DFT-r2SCAN predicts that AgInSnSe₄ (I4̄) has an ε_∞ (r2SCAN) of 7.87. DFT-r2SCAN predicts that a (023)-oriented surface of Sc₃Se (Cmcm) has a specific surface energy of 1.13 J/m2. DFT-r2SCAN predicts that Sc₃ZrO (C2/m) has a rigidity modulus of 38 GPa and a tensile modulus of 99 GPa. linear response in r2SCAN gives Sc₆SiSe₅ (C2/m) a λ of 0.30. HSE06+D3 gives KGaTe2 (I-42d) a formation energy of -0.76 eV atom⁻¹. Boltzmann equation in the hybrid HSE06 gives Fe₃Si₂O₈ (P2₁/c) (temperature: 300) a mean frequency-normalised phonon linewidth at 300 K from HSE06 Boltzmann transport of 1.94 % and a proportion of lattice thermal conductivity due to interband phonon tunnelling at 300 K (Boltzmann transport, HSE06) of 8.72 %. r2SCAN+rVV10 gives CuCd₂InSe₄ (Cm) a bulk modulus B of 56 GPa. DFT-HSE06 gives K₂Cu₂ThS₄ (C2/m) a calculated direct gap E_g^dir of 1.90 eV. Experiment gives it an optical gap of 2.17 eV (at an unstated temperature, by optical spectroscopy). r2SCAN+rVV10 predicts that a (011)-oriented surface of sodium sulfide (Pnma) has a specific surface energy of 0.49 J/m2. DFT-r2SCAN predicts that Sc₄RuAl₃ (Im3̄m) (spin-orbit: if heavy) has a logarithmic moment ω_log of the Eliashberg spectral function at the r2SCAN level, after any spin-orbit correction of 17.3 meV, a clean-limit λ_L (r2SCAN, SOC-corrected where applicable) of 98 nm, a ξ_0 (clean limit, r2SCAN + any SOC correction) of 14 nm, a r2SCAN Fermi-surface spread of the superconducting gap Δ_k, including any spin-orbit correction of 52 % and a λ⟨ω²⟩ (r2SCAN, with any SOC correction) of 427 meV². DFT-HSE06 gives Ba₂ZnAs₂ (Ibam) a lattice thermal conductivity along the most conductive direction at 300 K from the Boltzmann transport equation with HSE06 of 1.61 W m⁻¹ K⁻¹. DD-RSH-CAM with spin-orbit coupling gives Cs₂Se₅ (P2₁2₁2₁) a calculated band gap of 2.28 eV.